{"compound": "orthorhombic Ga1 Li1 S4 V1", "space_group": "Imma", "method": "SevenNet-l3i5 (machine-learned potential)", "remark": "without LO-TO splitting", "maximum zone-center phonon frequency (no LO-TO splitting) [cm^-1]": 393}
{"compound": "orthorhombic ordered Al0.5InGa0.5AsBi", "space_group": "Pmm2", "method": "PET-MAD-S 1.6 (machine-learned potential)", "remark": "without LO-TO splitting", "maximum zone-center phonon frequency (no LO-TO splitting) [cm^-1]": 307}
{"compound": "W3MoO12", "space_group": "Pmm2", "method": "MACE-MPA-0 (machine-learned potential)", "remark": "without LO-TO splitting", "maximum zone-center phonon frequency (no LO-TO splitting) [cm^-1]": 973}
{"compound": "monoclinic magnesium hafnate", "space_group": "C2/m", "method": "MACE-MPA-0 (machine-learned potential)", "remark": "without LO-TO splitting", "maximum zone-center phonon frequency (no LO-TO splitting) [cm^-1]": 706}
{"compound": "cubic Cu4 H1 N1", "space_group": "P-43m", "system": "(001) plane strained biaxially by +2.4%", "method": "PBE+D3", "remark": "without LO-TO splitting", "maximum zone-center phonon frequency (no LO-TO splitting) [cm^-1]": 1350}
{"compound": "orthorhombic Al1 B3 N4", "space_group": "Imm2", "system": "at 4.5 GPa", "method": "PBE+D3(BJ)", "remark": "without LO-TO splitting", "maximum zone-center phonon frequency (no LO-TO splitting) [cm^-1]": 1546}
{"compound": "ZrN", "space_group": "P63/mmc", "method": "DFT (PBEsol)", "remark": "without LO-TO splitting", "maximum zone-center phonon frequency (no LO-TO splitting) [cm^-1]": 640}
{"compound": "hexagonal Bi1 Li6 P1", "space_group": "P-6m2", "system": "biaxially strained by +1.5% in the (0001) plane, cell otherwise fixed", "method": "PET-OMAD-S (machine-learned potential)", "remark": "without LO-TO splitting", "maximum zone-center phonon frequency (no LO-TO splitting) [cm^-1]": 476}
{"compound": "Rb2BrI", "space_group": "P4/mmm", "method": "DFT (PBEsol)", "remark": "without LO-TO splitting", "maximum zone-center phonon frequency (no LO-TO splitting) [cm^-1]": 95}
{"compound": "trigonal cesium antimony bromide", "space_group": "P-3m1", "system": "uniaxial strain ∥ [1-100]: +2%", "method": "MACE-MPA-0+D3(BJ) (machine-learned potential)", "remark": "without LO-TO splitting", "maximum zone-center phonon frequency (no LO-TO splitting) [cm^-1]": 213, "experiment": "unstrained Cs3Sb2Br9 (trigonal layered halide perovskite, P-3m1): highest zone-centre phonon 210.9 cm⁻¹ (powder, Raman scattering)"}
{"compound": "Ba2GaFeO4F2", "space_group": "I4/mmm", "method": "CHGNet 0.3.0 (machine-learned potential)", "remark": "without LO-TO splitting", "maximum zone-center phonon frequency (no LO-TO splitting) [cm^-1]": 613}
{"compound": "rhombohedral ordered In0.5Ga0.5N", "space_group": "R3m", "method": "GFN1-xTB (tight binding)", "remark": "without LO-TO splitting", "maximum zone-center phonon frequency (no LO-TO splitting) [cm^-1]": 465}
{"compound": "trigonal ordered Ge0.5Si0.5C", "space_group": "P3m1", "system": "(11-20) plane strained biaxially by +3.6%", "method": "GFN1-xTB (tight binding)", "remark": "without LO-TO splitting", "maximum zone-center phonon frequency (no LO-TO splitting) [cm^-1]": 632}
{"compound": "cubic Mo2 Nb1 Ni1", "space_group": "Fm-3m", "method": "DFT (PBE)", "remark": "without LO-TO splitting", "maximum zone-center phonon frequency (no LO-TO splitting) [cm^-1]": 224}
{"compound": "trigonal Al2 Ga1 Sb3", "space_group": "P3m1", "system": "(10-10) plane strained biaxially by +1.6%", "method": "PET-OMAD-S+D3(BJ) (machine-learned potential)", "remark": "without LO-TO splitting", "maximum zone-center phonon frequency (no LO-TO splitting) [cm^-1]": 323}
{"compound": "zincblende cadmium sulfide", "space_group": "F-43m", "system": "biaxially strained by +3% in the (111) plane, cell otherwise fixed", "method": "DFT (PBE)", "remark": "without LO-TO splitting", "maximum zone-center phonon frequency (no LO-TO splitting) [cm^-1]": 198, "experiment": "CdS (F-43m): highest zone-centre phonon 246 cm⁻¹ (film, 4.1 nm, 100 K, in situ resonant Raman)"}
{"compound": "trigonal ordered Si0.5Ge0.5", "space_group": "P3m1", "system": "uniaxial strain ∥ [11-20]: +2.4%", "method": "GFN1-xTB (tight binding)", "remark": "without LO-TO splitting", "maximum zone-center phonon frequency (no LO-TO splitting) [cm^-1]": 426, "experiment": "Si0.5Ge0.5 (diamond-type random alloy, Fd-3m): highest zone-centre phonon 490 cm⁻¹ (film, 300 K, Raman scattering)"}
{"compound": "orthorhombic Cd1 Cl1 Hg1 P1", "space_group": "Pmm2", "system": "(010) plane strained biaxially by -2.4%", "method": "PBE+D3(BJ)", "remark": "without LO-TO splitting", "maximum zone-center phonon frequency (no LO-TO splitting) [cm^-1]": 372}
{"compound": "orthorhombic ordered PtGe0.5Si0.5", "space_group": "Pmc2_1", "method": "SevenNet-0 (machine-learned potential)", "remark": "without LO-TO splitting", "maximum zone-center phonon frequency (no LO-TO splitting) [cm^-1]": 366}
{"compound": "orthorhombic As2 Co3 Zn3", "space_group": "Pmm2", "method": "MACE-MPA-0 (machine-learned potential)", "remark": "without LO-TO splitting", "maximum zone-center phonon frequency (no LO-TO splitting) [cm^-1]": 330}
{"compound": "monoclinic ordered MoSe1.25Te0.75", "space_group": "Pm", "system": "(001) plane strained biaxially by -1.5%", "method": "PBE+D3(BJ)", "remark": "without LO-TO splitting", "maximum zone-center phonon frequency (no LO-TO splitting) [cm^-1]": 334}
{"compound": "tetragonal ordered Ba0.5Sr0.5F2", "space_group": "P4/mmm", "method": "DFT (PBE)", "remark": "without LO-TO splitting", "maximum zone-center phonon frequency (no LO-TO splitting) [cm^-1]": 325}
{"compound": "Ge3Si", "space_group": "P63mc", "method": "DFT (r2SCAN)", "remark": "without LO-TO splitting", "maximum zone-center phonon frequency (no LO-TO splitting) [cm^-1]": 402}
{"compound": "orthorhombic Mn1 O4 Pb1", "space_group": "Cmmm", "method": "LDA+U", "remark": "without LO-TO splitting", "maximum zone-center phonon frequency (no LO-TO splitting) [cm^-1]": 710}